Calculated properties

crystal  symmetry  system  theory  remark  result  experiment
lorándite TlAsS2  -  -  optB88-vdW  -  lattice parameter a 6.158 Å; unit-cell parameter b 11.508 Å; unit cell dimension c 12.477 Å; unit cell parameter beta 104.89 degrees  -
α-dysprosium(III) sulfide  -  -  AM05  -  volume per atom 20.7 Å³ per atom  volume 21.40 Å³/atom (diffraction)
2H-tungsten diselenide  P63/mmc  -  r2SCANh  -  lattice parameter a 3.303 Å; unit cell dimension c 13.731 Å  a = 3.286 Å (synchrotron powder XRD)
layered LiVO2  R-3m  -  revPBE+D3  -  formation energy per atom -2.25 eV atom⁻¹  -
B2 RuGa  Pm-3m  -  PBE0  -  net magnetic moment μ 0.00 Bohr magnetons per atom  -
β-magnesium silicide  -  -  DFT-LDA  -  optical dielectric constant 15.5  electronic permittivity 13.3
C15 ScCo2  -  -  r2SCANh  -  formation energy per atom -0.19 eV atom⁻¹  formation enthalpy -97.5 kJ/mol (give or take 0.022, by direct synthesis calorimetry)
chalcopyrite LiInTe2  I-42d  on the r2SCAN+rVV10 structure  G₀W₀@r2SCAN  -  calculated smallest valence-to-conduction band separation at the same k-point 2.75 eV  band gap 1.46 eV (chalcopyrite)
Laves phase CsBi2  -  -  vdW-DF3-opt2  -  formation energy per atom -0.40 eV atom⁻¹  -
EuGa2Se4  Fddd  -  HSEsol  -  lattice parameter a 12.669 Å; unit-cell parameter b 21.182 Å; unit cell dimension c 21.502 Å  a = 12.736, b = 21.336, c = 21.579 Å (diffraction, on the paper's own axes)
Fe1 O4 V2  Fd-3m  -  r2SCAN+D3  D3 may have made this false  spin contribution to the Fe magnetic moment 3.50 μ_B; spin contribution to the V magnetic moment 1.62 μ_B  ordered moment 0.85 μB (spinel, for V)
lanthanum phosphate  P21/c  -  DFT (r2SCAN)  -  lattice parameter a 6.505 Å; unit-cell parameter b 7.095 Å; unit cell dimension c 8.292 Å; unit cell parameter beta 126.41 degrees  a = 6.839, b = 7.075, c = 6.508 Å (monazite, P21/n setting, powder XRD, on the paper's own axes)